DFT results

Task: estimate the B3PW91 result for double perovskite La$_2$FeCoO$_6$ [R$\bar{3}$, rhombohedral] (-2.25% strain along the [0001] axis, no transverse cell relaxation).
Answer: magnetic moment 0.50 μB/atom

Q: What does DFT (LDA) give for VIr$_4$Co$_3$ [I4/mmm, tetragonal]?
A: The density of states within about 0.2 eV of the Fermi level is 1.194 states/eV per atom, the spin polarisation near the Fermi level is -2.00 % and the largest spin moment on one atom is 1.091 μB.

Task: estimate the GW (G0W0 from r2SCAN) result for LiBa$_4$Ta$_3$O$_{12}$ [Im$\bar{3}$m, cubic].
Answer: theoretical band gap 4.70 eV

Task: estimate the MACE-MPA-0 (machine-learned potential) result for MgIr2N6 [Cmmm].
Answer: volume 11.5 Å³/atom

Q: What does optPBE-vdW give for PdV$_2$S$_6$ [C2/m, monoclinic]?
A: The density of states within about 0.2 eV of the Fermi level is 0.689 states/eV per atom.

Q: What does DFT (r2SCAN) give for dicalcium stannate [I4/mmm, tetragonal] (under an applied pressure of 16 GPa)?
A: The elastic constant C44 is 73.21 GPa, the transverse speed of sound in a polycrystal is 4.281 km/s and the elastic Debye temperature is 613.4 K.

Task: estimate the optPBE-vdW result for Ni2Nb2Si3Ge [P4mm].
Answer: density of states within about 0.2 eV of the Fermi level 0.699 states/eV per atom

Task: estimate the DFT-PBEsol result for La$_3$AuO$_6$ [P2/m, monoclinic] (remark: doubtful).
Answer: hole mass (harmonic mean over directions) 1.653 m_e

Task: estimate the DFT (r2SCAN) result for Lu$_2$OS$_2$ [P2$_1$/c, monoclinic] (under an applied pressure of 2.5 GPa).
Answer: electron effective mass 1.70 m_e

Task: estimate the DFT (r2SCAN) result for CsCoBr$_3$ [Pm$\bar{3}$m, cubic] (remark: not the ground state).
Answer: magnetic moment 0.58 μB/atom

Task: estimate the MACE-MPA-0 (machine-learned potential) result for TaNb$_2$Mn$_3$ [I4/mmm, tetragonal] (ordering with I4/mmm symmetry, 67% of pairs unlike).
Answer: transverse speed of sound in a polycrystal 3.051 km/s and elastic Debye temperature 418.7 K

Task: estimate the DFT-PBEsol result for MoFe$_3$ [P6$_3$/mmc, hexagonal].
Answer: magnetic moment 0.25 μB/atom

Task: estimate the DFT-PBEsol result for cadmium germanium diphosphide chalcopyrite.
Answer: elastic constant C33 101.1 GPa, elastic constant C44 49.71 GPa, Poisson's ratio (Hill average) 0.286, longitudinal speed of sound in a polycrystal 5.188 km/s, transverse speed of sound in a polycrystal 2.840 km/s and elastic Debye temperature 335.6 K
Experimentally, it has a Debye temperature of 340 K.

Q: What does PET-MAD-S 1.6 (machine-learned potential) give for PaRu$_2$In [Fm$\bar{3}$m, cubic] (biaxial ε$_∥$ = -0.8%, (001) plane) (remark: without LO-TO splitting)?
A: The highest zone-center phonon is 168 cm-1.

Task: estimate the DFT-PBEsol result for ScAl$_6$BN$_8$ [P3m1, trigonal].
Answer: lowest optical phonon at the zone centre (negative if imaginary) 51.52 cm⁻¹, mean electronic relative permittivity 5.097, long-wavelength refractive index (mean over directions) 2.258 and birefringence (extraordinary less ordinary index) -0.035

Q: What does DFT (LDA) give for Co$_3$PtAl$_4$ [Pmmm, orthorhombic] (remark: doubtful: it includes the strain energy of another functional's geometry)?
A: The formation energy is -0.72 eV/atom.

Q: What does DFT (r2SCAN) give for WNi5Al4 [P4/mmm] (+3% biaxial strain in the (001) plane, other dimensions held)?
A: The density of states within about 0.2 eV of the Fermi level is 0.608 states/eV per atom, the energy relative to the unstrained cell is 27.16 meV/atom and the mean in-plane stress, positive in tension is 11.24 GPa.

Task: estimate the DFT (r2SCAN) result for CoCu6Al7 [P2/m] (-1.5% biaxial strain in the (001) plane).
Answer: longest distance from Cu to its first shell of neighbours 3.093 Å and strain normal to the (001) plane 1.837 %

Task: estimate the DFT-PBEsol result for GaAl$_6$P$_2$As$_5$ [Imm2, orthorhombic].
Answer: hole mass (harmonic mean over directions) 0.265 m_e

Q: What does PBEsol+SOC give for NaAlSSe [R3m] (remark: doubtful)?
A: The hole mass (harmonic mean over directions) is 0.445 m_e.

Q: What does DFT-PBEsol give for ordered MnSe$_{0.5}$Te$_{0.5}$ [P3m1, trigonal] (remark: not the ground state)?
A: The bulk modulus is 42 GPa.

Q: What does PET-MAD-S 1.6 (machine-learned potential) give for Nb2Ga [I4/mmm]?
A: The elastic constant C44 is 62.26 GPa, the Poisson's ratio (Hill average) is 0.311, the longitudinal speed of sound in a polycrystal is 5.308 km/s, the transverse speed of sound in a polycrystal is 2.780 km/s and the elastic Debye temperature is 357.7 K.

Task: estimate the WC result for L10 VRh.
Answer: volume 13.3 Å³/atom
Experiment gives it a volume of 13.58 Å³/atom (diffraction).

Q: What does CHGNet 0.3.0 (machine-learned potential) give for keatite (silicon(IV) oxide) (uniaxially strained by -0.75% along [001])?
A: The energy relative to the unstrained cell is 0.086 meV/atom and the uniaxial stress, positive in tension is -0.239 GPa.

Q: What does DFT (r2SCAN) give for Ti$_2$Zr$_2$O [P4/mmm, tetragonal] (biaxial ε$_∥$ = -0.8%, (110) plane)?
A: The lattice constant a is 4.519 Å, the lattice constant c is 4.049 Å, the density is 5.909 g/cm³, the mean distance to the nearest neighbour is 2.320 Å, the shortest distance from Zr to its first shell of neighbours is 2.259 Å and the longest distance from Zr to its first shell of neighbours is 2.259 Å.

Task: estimate the PET-OMat-S (machine-learned potential) result for MgSc2Co [P4/mmm].
Answer: lowest optical phonon at the zone centre (negative if imaginary) 128.5 cm⁻¹

Q: What does HISS give for BaCd$_2$ [Imma, orthorhombic]?
A: The density of states within about 0.4 eV of the Fermi level is 0.670 states/eV per atom.

Q: What does DFT-PBEsol give for PtNi$_4$ [I4/mmm, tetragonal] (AFM stacking of FM (100) layers) (remark: doubtful: a label or description may not fit the structure that was computed)?
A: The density of states within about 0.4 eV of the Fermi level is 1.802 states/eV per atom, the largest spin moment on one atom is 0.573 μB and the energy relative to the ferromagnetic start is 22.26 meV per Ni atom.

Task: estimate the HISS result for C$_{10}$H$_{10}$Br$_4$ [P2$_1$/c, monoclinic] (under an applied pressure of 4 GPa).
Answer: theoretical band gap 3.94 eV

Task: estimate the r2SCAN+rVV10 result for Tl$_2$MnSiS$_4$ [I$\bar{4}$2m, tetragonal] (in the unit cell of Tl$_2$MnSiSe$_4$) (remark: doubtful).
Answer: hole mass (harmonic mean over directions) 1.462 m_e

Task: estimate the DFT (r2SCAN) result for Na2MnSnSe4 [I-4] (-2.4% uniaxial strain along [001]).
Answer: magnetic moment 0.00 μB/atom

Task: estimate the hybrid DFT (HSE06) result for Mg$_3$Cd$_2$ZnSe$_6$ [P$\bar{4}$m2, tetragonal].
Answer: volume 26.6 Å³/atom